First-principles data

* monoclinic Sn4S3Se5 (space group #8), +2% biaxial strain parallel to (100), zero out-of-plane strain: PBE+D3(BJ) (remark: doubtful) directional harmonic mean hole mass ⟨1/mh*⟩⁻¹ 0.811 m_e
* 4H-SiC: LDA (VWN) directional harmonic mean hole mass ⟨1/mh*⟩⁻¹ 0.636 m_e [observed: hole mass 1 m_e (4H, 300 K)]
* wurtzite BP (space group #186), -1% biaxial strain parallel to (0001): DFT-PBE directional harmonic mean hole mass ⟨1/mh*⟩⁻¹ 0.364 m_e, strain energy per atom 3.869 meV/atom, mean in-plane normal stress in the tension-positive convention -4.777 GPa
* cubic Ba2HfZrO6 (space group #225), +0.5% biaxial strain parallel to (001): DFT-PBEsol (remark: doubtful) directional harmonic mean hole mass ⟨1/mh*⟩⁻¹ 1.169 m_e
* rhombohedral NaAsSSe (space group #160): revPBE+D3(BJ) (remark: doubtful) directional harmonic mean hole mass ⟨1/mh*⟩⁻¹ 0.753 m_e
* Sc2GaAlO6 (space group P-6m2), -3.6% biaxial strain in the (0001) plane: DFT-PBEsol directional harmonic mean hole mass ⟨1/mh*⟩⁻¹ 1.294 m_e, strain energy per atom 33.76 meV/atom, mean in-plane normal stress in the tension-positive convention -14.82 GPa
* wurtzite GaAs: DFT-PBEsol directional harmonic mean hole mass ⟨1/mh*⟩⁻¹ 0.063 m_e, Hill-averaged shear modulus GH 41.35 GPa, Hill-averaged Young's modulus 103.1 GPa, elastic constant C11 128.1 GPa, elastic constant C12 44.08 GPa [observed: GaAs (F-43m): shear modulus 46.6 GPa, Young's modulus 119 GPa (single crystal); GaAs (phase not stated): hole mass 0.082 m_e (4 K)]
* cubic perovskite CsCaF3: DFT (LDA) (remark: doubtful) directional harmonic mean hole mass ⟨1/mh*⟩⁻¹ 3.366 m_e
* cubic Ag4OS (space group #215): PBE+U directional harmonic mean hole mass ⟨1/mh*⟩⁻¹ 0.530 m_e
* trigonal Mg8S7Se (space group #156): DFT-PBEsol directional harmonic mean hole mass ⟨1/mh*⟩⁻¹ 0.710 m_e
* ZrPtS2Se2, two-dimensional (2D) nanosheet, +3% uniaxial strain along the shortest lattice vector: DFT-r2SCAN directional harmonic mean hole mass ⟨1/mh*⟩⁻¹ 0.624 m_e, strain energy per atom 8.305 meV/atom, σ2D (uniaxial, tensile positive) 2.384 N/m
* trigonal InPO4 (space group #152), [1-100]–[11-20] shear strain: +1.5%: DFT-PBEsol (remark: doubtful) directional harmonic mean hole mass ⟨1/mh*⟩⁻¹ 3.538 m_e